Relaxed structures from a DFT study of Re on As's site in As2Se3 (C2/m)

They can include metastable forms and reference structures, such as a clean host or a free molecule. Learned potentials proposed many of the starting structures, and made any amorphous part.

A periodic cell (As19ReSe30, charge +4), relaxed in r2SCAN+rVV10 with forces of up to 0.21 eV/Å left:
50
Lattice="-0.8078 0 9.4708 6.8407 -9.333 0.0162 6.8407 9.333 0.0162" pbc="T T T"
Se 4.892 -1.839 0.229
Se 4.895 1.849 0.228
Se 5.039 -5.569 0.288
Se 11.887 0.001 0.286
Se 5.047 5.577 0.285
As 2.599 -1.919 1.207
As 2.6 1.923 1.205
As 9.463 0.003 1.3
As 9.526 -3.666 1.412
As 9.52 3.67 1.409
Se 7.128 0.001 2.627
Se 7.165 -3.762 2.796
Se 7.157 3.769 2.799
Se 3.559 -3.725 3.089
Se 3.476 0.002 3.061
Se 3.567 3.73 3.097
Se 7.284 -7.633 3.18
Se 10.302 -1.855 3.192
Se 10.294 1.868 3.189
Se 7.281 7.641 3.18
As 8.062 -1.82 4.08
As 8.055 1.825 4.079
As 8.31 -5.479 4.243
As 8.303 5.486 4.242
Re 1.641 0.003 4.377
As 4.793 -5.622 5.329
As 4.788 5.63 5.322
As 4.845 -1.837 5.362
As 11.598 0.006 5.435
As 4.842 1.843 5.359
Se 2.428 1.749 6.048
Se 2.428 -1.743 6.05
Se 9.377 -3.669 6.246
Se 9.377 3.674 6.248
Se 9.376 0.004 6.374
Se 5.753 -3.677 6.7
Se 5.75 3.681 6.696
Se 5.732 -7.435 6.77
Se 5.7 0 6.793
Se 5.732 7.448 6.764
As 3.315 -3.869 8.184
As 10.157 -1.809 8.21
As 3.211 0.001 8.152
As 10.153 1.812 8.209
As 3.323 3.872 8.185
Se 0.917 0.007 9.109
Se 7.819 -5.592 9.235
Se 7.823 -1.868 9.217
Se 7.82 1.868 9.214
Se 7.816 5.6 9.229

A periodic cell (As19ReSe30, charge +2), relaxed in r2SCAN+rVV10 with forces of up to 0.21 eV/Å left:
50
Lattice="-0.8078 0 9.4708 6.8407 -9.333 0.0162 6.8407 9.333 0.0162" pbc="T T T"
Se 5.063 -5.549 0.307
Se 4.92 -1.833 0.259
Se 11.905 0.003 0.32
Se 4.923 1.842 0.256
Se 5.066 5.558 0.303
As 2.635 -1.898 1.217
As 2.638 1.906 1.22
As 9.541 0.003 1.292
As 9.528 -3.693 1.401
As 9.526 3.698 1.403
Se 7.121 -3.737 2.64
Se 7.106 0.002 2.65
Se 7.115 3.744 2.638
Se 7.245 -7.65 3.086
Se 3.464 0.003 3.085
Se 7.241 7.657 3.091
Se 3.446 -3.722 3.152
Se 10.272 -1.864 3.244
Se 10.265 1.871 3.244
Se 3.449 3.728 3.152
As 8.01 1.858 4.048
As 8.086 -5.511 4.115
As 8.018 -1.85 4.05
As 8.083 5.515 4.116
Re 1.596 0.005 4.361
As 4.832 -5.594 5.387
As 4.817 -1.854 5.407
As 11.634 0.005 5.432
As 4.816 1.858 5.408
As 4.829 5.602 5.387
Se 2.432 -1.753 6.075
Se 2.433 1.759 6.077
Se 9.447 -3.709 6.316
Se 9.448 3.715 6.316
Se 9.416 0.006 6.374
Se 5.79 -7.453 6.756
Se 5.769 -3.649 6.764
Se 5.717 0.001 6.788
Se 5.766 3.653 6.765
Se 5.788 7.462 6.754
As 3.244 0.002 8.123
As 3.351 -3.864 8.196
As 10.205 -1.821 8.187
As 10.206 1.827 8.189
As 3.357 3.868 8.195
Se 0.947 0.004 9.106
Se 7.842 -5.562 9.241
Se 7.867 -1.859 9.197
Se 7.868 1.861 9.197
Se 7.84 5.565 9.236

A periodic cell (As19ReSe30, charge +2, atomic moments summing to 1.7 μB), relaxed in r2SCAN+rVV10 with forces of up to 0.21 eV/Å left:
50
Lattice="-0.8078 0 9.4708 6.8407 -9.333 0.0162 6.8407 9.333 0.0162" pbc="T T T"
Se 5.067 -5.554 0.301
Se 4.941 -1.827 0.252
Se 11.893 0.004 0.309
Se 4.942 1.833 0.253
Se 5.072 5.563 0.301
As 2.645 -1.897 1.249
As 2.649 1.903 1.249
As 9.528 0.004 1.31
As 9.529 -3.69 1.386
As 9.524 3.699 1.385
Se 7.116 0.002 2.645
Se 7.136 -3.743 2.701
Se 7.13 3.75 2.701
Se 7.225 -7.627 3.072
Se 3.447 0.005 3.127
Se 7.215 7.631 3.072
Se 3.487 -3.74 3.173
Se 10.281 -1.861 3.228
Se 10.276 1.867 3.225
Se 3.489 3.748 3.172
As 8.034 -1.838 4.062
As 8.028 1.846 4.061
As 8.139 -5.536 4.165
As 8.135 5.544 4.162
Re 1.545 0.004 4.392
As 4.823 -1.86 5.337
As 4.831 1.868 5.33
As 4.802 -5.624 5.368
As 11.62 0.003 5.439
As 4.799 5.631 5.368
Se 2.443 -1.755 6.063
Se 2.454 1.762 6.06
Se 9.415 -3.7 6.301
Se 9.416 3.705 6.297
Se 9.4 0.003 6.383
Se 5.74 -3.68 6.697
Se 5.741 0.001 6.709
Se 5.735 3.686 6.701
Se 5.786 -7.465 6.767
Se 5.785 7.474 6.767
As 3.283 0 8.147
As 3.324 -3.857 8.209
As 10.196 -1.823 8.193
As 10.195 1.83 8.192
As 3.333 3.862 8.209
Se 7.829 -5.557 9.23
Se 7.854 -1.853 9.207
Se 0.966 0.005 9.167
Se 7.855 1.857 9.207
Se 7.824 5.555 9.219

A periodic cell (As19ReSe30), relaxed in r2SCAN+rVV10 with forces of up to 0.17 eV/Å left:
50
Lattice="-0.8078 0 9.4708 6.8407 -9.333 0.0162 6.8407 9.333 0.0162" pbc="T T T"
Se 4.854 -1.793 0.27
Se 11.846 0.002 0.252
Se 4.855 1.798 0.267
Se 5.044 -5.509 0.376
Se 5.045 5.511 0.376
As 9.511 0.002 1.237
As 2.554 -1.897 1.325
As 2.555 1.903 1.325
As 9.586 -3.606 1.411
As 9.584 3.609 1.411
Se 7.096 -3.682 2.734
Se 7.062 0 2.74
Se 7.096 3.691 2.731
Se 7.214 -7.58 3.027
Se 7.204 7.579 3.025
Se 3.415 0.004 3.057
Se 3.44 -3.728 3.199
Se 10.319 -1.845 3.209
Se 10.312 1.848 3.212
Se 3.437 3.727 3.199
As 8.07 -5.492 4.131
As 8.071 -1.833 4.089
As 8.062 1.837 4.085
As 8.075 5.499 4.133
Re 1.501 -0.005 4.467
As 12.754 0.003 5.253
As 4.83 -5.629 5.402
As 4.728 -1.829 5.401
As 4.727 1.83 5.405
As 4.829 5.635 5.401
Se 2.33 -1.757 6.103
Se 2.327 1.758 6.102
Se 9.417 -3.696 6.263
Se 9.418 3.7 6.266
Se 9.395 0.003 6.416
Se 5.703 -3.624 6.73
Se 5.702 3.629 6.732
Se 5.611 -0.001 6.834
Se 5.837 -7.386 6.851
Se 5.838 7.392 6.85
As 10.146 -1.713 7.988
As 10.148 1.718 7.991
As 3.148 0.002 8.159
As 3.292 -3.851 8.308
As 3.294 3.852 8.308
Se 7.836 -1.875 9.212
Se 0.852 0.001 9.226
Se 7.836 1.876 9.212
Se 7.798 -5.553 9.277
Se 7.799 5.555 9.277

A periodic cell (As19ReSe30, atomic moments summing to 1.7 μB), relaxed in r2SCAN+rVV10 with forces of up to 0.10 eV/Å left:
50
Lattice="-0.8078 0 9.4708 6.8407 -9.333 0.0162 6.8407 9.333 0.0162" pbc="T T T"
Se 11.828 0.003 0.239
Se 4.903 -1.798 0.266
Se 4.904 1.801 0.262
Se 5.027 -5.501 0.364
Se 5.028 5.503 0.365
As 9.494 0.002 1.249
As 9.567 -3.612 1.394
As 2.575 -1.884 1.393
As 2.576 1.887 1.392
As 9.563 3.617 1.393
Se 7.077 -0.001 2.741
Se 7.091 -3.683 2.763
Se 7.089 3.69 2.762
Se 7.234 -7.572 3.011
Se 7.227 7.573 3.009
Se 3.462 0.002 3.092
Se 3.446 -3.728 3.206
Se 10.331 -1.843 3.195
Se 10.325 1.847 3.197
Se 3.447 3.728 3.207
As 8.088 -1.841 4.099
As 8.081 1.843 4.096
As 8.084 -5.496 4.163
As 8.084 5.502 4.166
Re 1.5 -0.003 4.552
As 12.725 0.004 5.284
As 4.781 -5.628 5.372
As 4.75 -1.834 5.35
As 4.748 1.837 5.353
As 4.781 5.635 5.372
Se 2.346 -1.754 6.091
Se 2.345 1.754 6.091
Se 9.378 -3.688 6.24
Se 9.377 3.692 6.243
Se 9.394 0.002 6.389
Se 5.706 -3.642 6.687
Se 5.706 3.646 6.687
Se 5.835 -7.388 6.841
Se 5.624 -0.001 6.778
Se 5.837 7.396 6.84
As 10.12 -1.707 7.98
As 10.119 1.712 7.983
As 3.142 0 8.231
As 3.275 -3.814 8.324
As 3.277 3.816 8.324
Se 7.829 -1.869 9.204
Se 7.826 1.871 9.204
Se 7.799 -5.557 9.281
Se 0.855 0 9.254
Se 7.797 5.559 9.277

A periodic cell (As19ReSe30, charge -2), relaxed in r2SCAN+rVV10 with forces of up to 0.16 eV/Å left:
50
Lattice="-0.8078 0 9.4708 6.8407 -9.333 0.0162 6.8407 9.333 0.0162" pbc="T T T"
Se 11.861 0.002 0.201
Se 5.011 -5.475 0.344
Se 4.882 -1.78 0.274
Se 4.881 1.784 0.27
Se 5.012 5.479 0.346
As 9.52 0.002 1.241
As 9.518 -3.639 1.329
As 9.514 3.644 1.328
As 2.567 -1.833 1.473
As 2.564 1.835 1.474
Se 7.083 -3.681 2.758
Se 7.125 0.001 2.761
Se 7.081 3.688 2.752
Se 7.163 -7.569 2.995
Se 3.444 0.001 3.023
Se 7.163 7.571 2.997
Se 3.441 -3.706 3.187
Se 10.359 -1.861 3.183
Se 10.353 1.865 3.187
Se 3.44 3.707 3.189
As 8.055 -5.525 4.114
As 8.143 -1.849 4.107
As 8.134 1.853 4.101
As 8.057 5.529 4.114
Re 1.454 0.002 4.619
As 4.83 -5.587 5.408
As 4.808 -1.833 5.384
As 12.862 0.002 5.357
As 4.806 1.834 5.386
As 4.83 5.591 5.407
Se 2.341 -1.733 6.053
Se 2.341 1.734 6.057
Se 9.4 -3.712 6.216
Se 9.402 3.718 6.221
Se 9.465 0.003 6.357
Se 5.714 -3.618 6.74
Se 5.714 3.622 6.738
Se 5.635 0 6.797
Se 5.804 -7.241 6.911
Se 5.802 7.245 6.91
As 10.159 -1.73 7.949
As 10.163 1.737 7.953
As 3.226 -3.792 8.331
As 3.092 0 8.259
As 3.226 3.793 8.335
Se 7.756 -5.475 9.226
Se 7.811 -1.846 9.213
Se 0.826 0 9.242
Se 7.811 1.85 9.212
Se 7.755 5.477 9.224

A periodic cell (As19ReSe30, charge -2, atomic moments summing to 1.7 μB), relaxed in r2SCAN+rVV10 with forces of up to 0.12 eV/Å left:
50
Lattice="-0.8078 0 9.4708 6.8407 -9.333 0.0162 6.8407 9.333 0.0162" pbc="T T T"
Se 4.889 -1.807 0.285
Se 11.853 0.002 0.252
Se 4.888 1.81 0.282
Se 5.03 -5.498 0.361
Se 5.03 5.501 0.363
As 9.52 0.003 1.248
As 9.55 -3.636 1.356
As 2.588 -1.823 1.421
As 2.586 1.827 1.423
As 9.548 3.641 1.355
Se 7.098 -3.682 2.737
Se 7.088 0.001 2.739
Se 7.097 3.688 2.732
Se 7.169 -7.568 3.007
Se 3.457 0.002 3.049
Se 7.169 7.569 3.01
Se 3.434 -3.731 3.214
Se 10.335 -1.835 3.192
Se 10.33 1.838 3.195
Se 3.432 3.732 3.215
As 8.046 -5.513 4.132
As 8.107 -1.838 4.088
As 8.1 1.842 4.084
As 8.049 5.516 4.133
Re 1.419 0 4.529
As 12.771 0.001 5.33
As 4.83 -5.615 5.419
As 4.724 -1.843 5.356
As 4.723 1.847 5.356
As 4.828 5.62 5.418
Se 2.35 -1.772 6.107
Se 2.35 1.772 6.109
Se 9.407 -3.676 6.238
Se 9.41 3.681 6.241
Se 9.411 0.002 6.402
Se 5.706 -3.622 6.702
Se 5.706 3.627 6.699
Se 5.643 0.001 6.762
Se 5.838 -7.33 6.898
Se 5.839 7.334 6.896
As 10.142 -1.72 7.98
As 10.145 1.726 7.983
As 3.166 0.001 8.179
As 3.254 -3.803 8.329
As 3.254 3.804 8.332
Se 7.789 -5.498 9.242
Se 7.824 -1.861 9.198
Se 0.871 0 9.238
Se 7.823 1.864 9.198
Se 7.789 5.499 9.24

A periodic cell (As19ReSe30, charge -4), relaxed in r2SCAN+rVV10:
50
Lattice="-0.8078 0 9.4708 6.8407 -9.333 0.0162 6.8407 9.333 0.0162" pbc="T T T"
Se 11.874 0.001 0.247
Se 4.959 -1.835 0.271
Se 4.954 1.835 0.255
Se 5.004 -5.488 0.375
Se 5.003 5.489 0.382
As 9.503 -3.65 1.328
As 9.531 0.007 1.267
As 9.498 3.658 1.32
As 2.599 -1.821 1.44
As 2.583 1.819 1.438
Se 7.051 -3.648 2.735
Se 7.05 3.667 2.723
Se 7.114 0.002 2.755
Se 7.195 -7.636 2.906
Se 7.195 7.624 2.914
Se 3.453 0.001 2.986
Se 3.367 -3.733 3.25
Se 10.358 -1.827 3.178
Se 10.348 1.832 3.181
Se 3.356 3.731 3.255
As 7.923 -5.532 4.053
As 8.147 -1.834 4.101
As 8.13 1.842 4.087
As 7.936 5.534 4.061
Re 1.335 0.003 4.541
As 4.712 -1.848 5.333
As 4.709 1.854 5.336
As 12.889 0 5.446
As 4.881 -5.608 5.495
As 4.865 5.61 5.487
Se 2.357 -1.729 6.099
Se 2.358 1.723 6.109
Se 9.419 -3.679 6.212
Se 9.438 3.685 6.219
Se 9.482 0.003 6.392
Se 5.697 -3.572 6.716
Se 5.692 0.002 6.683
Se 5.69 3.584 6.712
Se 5.826 -7.202 7.044
Se 5.821 7.199 7.033
As 10.17 -1.742 7.974
As 10.186 1.749 7.983
As 3.202 0.004 8.154
As 3.258 -3.755 8.357
As 3.251 3.759 8.364
Se 7.754 -5.447 9.218
Se 7.808 -1.851 9.213
Se 0.901 -0.001 9.205
Se 7.809 1.854 9.213
Se 7.759 5.448 9.206

A periodic cell (As19ReSe30, charge -3, atomic moments summing to 0.9 μB), relaxed in r2SCAN+rVV10:
50
Lattice="-0.8078 0 9.4708 6.8407 -9.333 0.0162 6.8407 9.333 0.0162" pbc="T T T"
Se 11.87 0.002 0.219
Se 4.907 -1.811 0.279
Se 4.906 1.816 0.277
Se 5.01 -5.481 0.365
Se 5.01 5.486 0.368
As 9.516 -3.642 1.341
As 9.517 0.003 1.25
As 9.513 3.648 1.34
As 2.577 -1.821 1.462
As 2.576 1.824 1.463
Se 7.086 -3.673 2.766
Se 7.127 0.001 2.76
Se 7.085 3.68 2.761
Se 7.17 -7.563 2.972
Se 3.442 0.002 3.01
Se 7.171 7.567 2.973
Se 3.428 -3.715 3.213
Se 10.367 -1.841 3.188
Se 10.363 1.846 3.192
Se 3.428 3.716 3.213
As 8.037 -5.535 4.125
As 8.154 -1.847 4.111
As 8.147 1.851 4.106
As 8.038 5.54 4.126
Re 1.386 0.002 4.596
As 4.838 -5.587 5.438
As 4.752 -1.83 5.359
As 12.875 0.002 5.415
As 4.748 1.834 5.361
As 4.838 5.592 5.438
Se 2.347 -1.743 6.084
Se 2.347 1.746 6.088
Se 9.402 -3.695 6.218
Se 9.404 3.701 6.223
Se 9.479 0.003 6.379
Se 5.697 -3.596 6.721
Se 5.698 3.601 6.72
Se 5.655 0.001 6.755
Se 5.811 -7.196 6.972
Se 5.81 7.201 6.972
As 10.173 -1.736 7.967
As 10.175 1.743 7.97
As 3.139 0.001 8.227
As 3.23 -3.775 8.351
As 3.229 3.777 8.355
Se 7.757 -5.454 9.225
Se 7.807 -1.847 9.221
Se 0.852 0 9.233
Se 7.808 1.851 9.219
Se 7.756 5.456 9.223

A periodic cell (As19ReSe30, charge -1, atomic moments summing to 0.9 μB), relaxed in r2SCAN+rVV10 with forces of up to 0.19 eV/Å left:
50
Lattice="-0.8078 0 9.4708 6.8407 -9.333 0.0162 6.8407 9.333 0.0162" pbc="T T T"
Se 11.851 0.004 0.248
Se 4.879 -1.785 0.289
Se 4.879 1.788 0.285
Se 5.033 -5.498 0.368
Se 5.034 5.502 0.369
As 9.519 0.001 1.241
As 9.565 -3.626 1.382
As 2.571 -1.851 1.411
As 2.57 1.858 1.412
As 9.562 3.631 1.382
Se 7.096 -3.683 2.747
Se 7.094 3.69 2.742
Se 7.082 0.001 2.751
Se 7.196 -7.572 3.032
Se 7.196 7.574 3.035
Se 3.448 0.003 3.06
Se 3.442 -3.721 3.202
Se 10.337 -1.848 3.207
Se 10.331 1.852 3.209
Se 3.441 3.723 3.203
As 8.065 -5.501 4.134
As 8.1 -1.836 4.096
As 8.092 1.842 4.092
As 8.068 5.504 4.136
Re 1.485 0.002 4.549
As 12.777 0.003 5.282
As 4.817 -5.617 5.403
As 4.759 -1.826 5.395
As 4.758 1.829 5.397
As 4.818 5.624 5.401
Se 2.345 -1.751 6.096
Se 2.345 1.752 6.099
Se 9.403 -3.691 6.253
Se 9.402 3.696 6.256
Se 9.405 0.003 6.397
Se 5.714 -3.625 6.724
Se 5.712 3.63 6.724
Se 5.627 0 6.832
Se 5.831 -7.352 6.862
Se 5.831 7.359 6.862
As 10.141 -1.715 7.978
As 10.143 1.722 7.98
As 3.136 0 8.208
As 3.267 -3.814 8.332
As 3.269 3.815 8.334
Se 7.832 -1.866 9.207
Se 0.852 0.001 9.243
Se 7.833 1.867 9.208
Se 7.793 -5.525 9.268
Se 7.793 5.527 9.266

A periodic cell (As19ReSe30, charge -1, atomic moments summing to 2.5 μB), relaxed in r2SCAN+rVV10 with forces of up to 0.19 eV/Å left:
50
Lattice="-0.8078 0 9.4708 6.8407 -9.333 0.0162 6.8407 9.333 0.0162" pbc="T T T"
Se 4.932 -1.813 0.252
Se 11.821 0.002 0.275
Se 4.933 1.817 0.251
Se 5.03 -5.51 0.361
Se 5.03 5.513 0.364
As 9.485 0.002 1.271
As 9.557 -3.627 1.372
As 2.615 -1.854 1.413
As 2.615 1.859 1.416
As 9.555 3.633 1.373
Se 7.062 0.001 2.723
Se 7.085 -3.694 2.757
Se 7.084 3.699 2.756
Se 7.202 -7.56 2.975
Se 7.199 7.563 2.976
Se 3.498 0.001 3.111
Se 3.455 -3.764 3.246
Se 10.312 -1.82 3.175
Se 10.308 1.824 3.178
Se 3.453 3.765 3.247
As 8.075 -1.841 4.08
As 8.071 1.844 4.079
As 8.075 -5.511 4.175
As 8.077 5.516 4.176
Re 1.437 0 4.493
As 4.704 -1.867 5.289
As 4.701 1.87 5.288
As 4.797 -5.647 5.394
As 12.737 0.004 5.37
As 4.796 5.65 5.394
Se 2.351 -1.765 6.091
Se 2.351 1.768 6.093
Se 9.39 -3.666 6.247
Se 9.39 3.669 6.249
Se 9.418 0.001 6.418
Se 5.679 -3.671 6.663
Se 5.625 0 6.683
Se 5.68 3.674 6.661
Se 5.855 -7.397 6.894
Se 5.856 7.404 6.891
As 10.115 -1.713 8.01
As 10.114 1.716 8.014
As 3.217 0.001 8.193
As 3.267 -3.802 8.333
As 3.27 3.802 8.336
Se 7.811 -1.876 9.204
Se 7.81 1.878 9.205
Se 7.802 -5.548 9.275
Se 0.902 0 9.291
Se 7.801 5.549 9.273

A periodic cell (As19ReSe30, charge +1, atomic moments summing to 0.9 μB), relaxed in r2SCAN+rVV10 with forces of up to 0.33 eV/Å left:
50
Lattice="-0.8078 0 9.4708 6.8407 -9.333 0.0162 6.8407 9.333 0.0162" pbc="T T T"
Se 5.079 -5.554 0.308
Se 4.95 -1.833 0.259
Se 11.904 0.011 0.323
Se 4.944 1.836 0.264
Se 5.092 5.564 0.318
As 2.664 1.873 1.246
As 2.665 -1.872 1.285
As 9.557 0.01 1.304
As 9.547 -3.712 1.393
As 9.53 3.724 1.376
Se 7.122 -3.728 2.647
Se 7.114 3.749 2.642
Se 7.109 0.001 2.663
Se 7.23 -7.654 3.106
Se 3.46 0.012 3.136
Se 7.192 7.641 3.05
Se 3.455 -3.745 3.195
Se 10.282 -1.869 3.243
Se 10.266 1.873 3.236
Se 3.458 3.751 3.196
As 8.018 1.856 4.049
As 8.073 -5.5 4.11
As 8.032 -1.839 4.054
As 8.055 5.532 4.101
Re 1.539 -0.015 4.375
As 4.838 -5.601 5.4
As 4.802 -1.855 5.385
As 11.632 0.005 5.438
As 4.838 1.876 5.369
As 4.833 5.609 5.402
Se 2.435 -1.762 6.097
Se 2.473 1.761 6.072
Se 9.449 -3.709 6.33
Se 9.454 3.716 6.312
Se 9.415 -0.001 6.381
Se 5.757 -3.656 6.73
Se 5.759 -0.004 6.729
Se 5.804 -7.473 6.766
Se 5.745 3.671 6.757
Se 5.805 7.485 6.762
As 3.287 -0.005 8.102
As 3.334 -3.84 8.232
As 10.216 -1.837 8.192
As 10.214 1.85 8.181
As 3.357 3.857 8.219
Se 0.987 0.001 9.144
Se 7.845 -5.569 9.243
Se 7.881 -1.86 9.2
Se 7.876 1.86 9.202
Se 7.835 5.556 9.22

A periodic cell (As19ReSe30, charge +1, atomic moments summing to 2.5 μB), relaxed in r2SCAN+rVV10 with forces of up to 0.29 eV/Å left:
50
Lattice="-0.8078 0 9.4708 6.8407 -9.333 0.0162 6.8407 9.333 0.0162" pbc="T T T"
Se 5.06 -5.545 0.294
Se 4.954 -1.822 0.275
Se 11.893 0.003 0.298
Se 4.957 1.831 0.273
Se 5.063 5.554 0.292
As 2.646 -1.86 1.345
As 9.544 0.004 1.309
As 2.649 1.869 1.345
As 9.508 -3.719 1.351
As 9.505 3.726 1.352
Se 7.132 -3.736 2.689
Se 7.127 0.002 2.657
Se 7.128 3.743 2.691
Se 7.197 -7.613 3.042
Se 7.194 7.621 3.045
Se 3.47 0.003 3.131
Se 3.47 -3.739 3.165
Se 10.298 -1.863 3.22
Se 10.295 1.869 3.22
Se 3.474 3.744 3.165
As 8.104 -5.558 4.145
As 8.056 -1.847 4.063
As 8.053 1.852 4.062
As 8.101 5.564 4.147
Re 1.528 0.003 4.45
As 4.856 -1.851 5.332
As 4.853 1.856 5.331
As 4.798 -5.616 5.371
As 11.602 0.004 5.402
As 4.796 5.623 5.37
Se 2.472 -1.762 6.061
Se 2.472 1.768 6.062
Se 9.414 -3.702 6.289
Se 9.414 3.708 6.288
Se 9.395 0.004 6.364
Se 5.797 -7.474 6.736
Se 5.74 -3.671 6.705
Se 5.761 0.002 6.712
Se 5.739 3.676 6.703
Se 5.796 7.483 6.734
As 3.315 -3.816 8.237
As 10.19 -1.833 8.173
As 3.263 0.002 8.201
As 10.19 1.838 8.174
As 3.319 3.82 8.238
Se 7.825 -5.552 9.229
Se 7.862 -1.845 9.183
Se 0.965 0.003 9.188
Se 7.862 1.849 9.182
Se 7.824 5.556 9.227

A periodic cell (As19ReSe30, charge +3, atomic moments summing to 0.8 μB), relaxed in r2SCAN+rVV10 with forces of up to 0.22 eV/Å left:
50
Lattice="-0.8078 0 9.4708 6.8407 -9.333 0.0162 6.8407 9.333 0.0162" pbc="T T T"
Se 4.909 -1.837 0.248
Se 4.913 1.845 0.245
Se 5.052 -5.55 0.298
Se 11.895 0.004 0.301
Se 5.058 5.558 0.294
As 2.616 -1.915 1.217
As 2.621 1.923 1.218
As 9.504 0.003 1.305
As 9.522 -3.678 1.405
As 9.517 3.683 1.406
Se 7.122 0.001 2.647
Se 7.143 -3.743 2.708
Se 7.135 3.75 2.71
Se 7.269 -7.648 3.111
Se 3.488 -3.714 3.115
Se 3.481 0.002 3.065
Se 3.493 3.72 3.119
Se 7.263 7.655 3.116
Se 10.291 -1.868 3.23
Se 10.284 1.877 3.228
As 8.041 -1.845 4.072
As 8.034 1.851 4.07
As 8.176 -5.527 4.171
As 8.173 5.533 4.172
Re 1.646 0.003 4.393
As 4.808 -5.611 5.364
As 4.83 -1.846 5.371
As 11.62 0.005 5.434
As 4.829 1.849 5.37
As 4.804 5.62 5.361
Se 2.425 -1.745 6.051
Se 2.425 1.75 6.051
Se 9.416 -3.703 6.287
Se 9.414 3.71 6.286
Se 9.4 0.005 6.375
Se 5.756 -3.656 6.734
Se 5.753 3.66 6.732
Se 5.77 -7.444 6.765
Se 5.71 0 6.775
Se 5.769 7.456 6.762
As 3.328 -3.878 8.185
As 10.188 -1.809 8.2
As 3.233 0.002 8.162
As 10.185 1.815 8.201
As 3.336 3.882 8.184
Se 0.931 0.006 9.11
Se 7.827 -5.569 9.241
Se 7.847 -1.856 9.214
Se 7.845 1.856 9.213
Se 7.825 5.575 9.235

A periodic cell (As19ReSe30, charge +4), relaxed in r2SCAN+rVV10 with forces of up to 0.11 eV/Å left:
50
Lattice="-0.8078 0 9.4708 6.8407 -9.333 0.0162 6.8407 9.333 0.0162" pbc="T T T"
Se 5.071 -1.761 0.16
Se 5.068 1.77 0.154
Se 4.999 -5.64 0.318
Se 5.005 5.639 0.305
Se 11.817 -0.003 0.353
As 9.499 -3.615 1.281
As 9.481 -0.002 1.331
As 9.496 3.611 1.282
As 2.761 -2.056 1.391
As 2.758 2.06 1.386
Se 6.923 -0.002 2.618
Se 7.265 -7.478 2.682
Se 6.972 -3.764 2.662
Se 6.964 3.76 2.655
Se 7.262 7.473 2.677
Se 3.402 -3.727 3.203
Se 10.135 -1.877 3.206
Se 10.129 1.879 3.198
Se 3.409 3.717 3.206
Se 3.574 -0.006 3.363
As 7.86 -1.876 4.001
As 7.851 1.873 3.995
As 7.982 -5.556 4.117
As 7.972 5.553 4.11
As 1.351 -0.001 4.155
As 4.808 -1.887 5.349
As 4.807 1.878 5.347
As 11.734 0.005 5.432
As 4.909 5.627 5.446
As 4.911 -5.623 5.455
Se 9.459 -3.77 6.312
Se 9.475 0.006 6.279
Se 9.46 3.776 6.328
Se 2.64 1.777 6.448
Se 2.642 -1.783 6.458
Se 5.839 -7.494 6.825
Se 5.803 -3.776 6.799
Se 5.641 -0.004 6.79
Se 5.796 3.776 6.795
Se 5.836 7.497 6.818
As 3.345 -3.866 8.135
As 3.355 3.864 8.124
As 10.191 -1.79 8.168
Re 3.408 -0.002 8.205
As 10.19 1.789 8.171
Se 7.84 -1.867 9.142
Se 7.838 1.854 9.141
Se 7.854 -5.645 9.24
Se 1.321 -0.001 9.224
Se 7.854 5.65 9.235

A periodic cell (As19ReSe30, charge +2, atomic moments summing to 1.7 μB), relaxed in r2SCAN+rVV10 with forces of up to 0.24 eV/Å left:
50
Lattice="-0.8078 0 9.4708 6.8407 -9.333 0.0162 6.8407 9.333 0.0162" pbc="T T T"
Se 5.042 -1.767 0.167
Se 5.044 1.768 0.156
Se 5.018 -5.611 0.334
Se 5.026 5.61 0.324
Se 11.814 -0.002 0.356
As 9.527 -3.684 1.314
As 9.512 0.003 1.336
As 9.52 3.687 1.314
As 2.777 -1.911 1.366
As 2.779 1.918 1.36
Se 7.153 -7.487 2.711
Se 7.01 -3.77 2.673
Se 6.954 -0.002 2.684
Se 7.003 3.766 2.672
Se 7.147 7.487 2.715
Se 10.177 -1.857 3.218
Se 10.173 1.855 3.206
Se 3.444 -3.75 3.257
Se 3.509 -0.005 3.316
Se 3.45 3.74 3.254
As 7.912 -1.887 4.031
As 7.908 1.883 4.027
As 8.02 -5.605 4.093
As 1.263 -0.001 4.109
As 8.015 5.601 4.092
As 4.83 -1.936 5.324
As 4.838 1.929 5.323
As 4.847 -5.624 5.418
As 11.676 0.001 5.437
As 4.85 5.623 5.41
Se 9.444 -3.748 6.327
Se 9.43 0.003 6.336
Se 9.44 3.747 6.336
Se 2.658 -1.79 6.432
Se 2.666 1.787 6.429
Se 5.814 -3.763 6.74
Se 5.817 3.76 6.737
Se 5.8 -7.487 6.788
Se 5.624 -0.005 6.788
Se 5.802 7.49 6.78
Re 3.412 -0.001 8.077
As 3.365 -3.827 8.189
As 10.168 -1.823 8.173
As 10.166 1.824 8.172
As 3.371 3.831 8.177
Se 7.906 -5.662 9.232
Se 7.847 -1.906 9.166
Se 1.253 -0.002 9.205
Se 7.845 1.894 9.167
Se 7.899 5.665 9.229
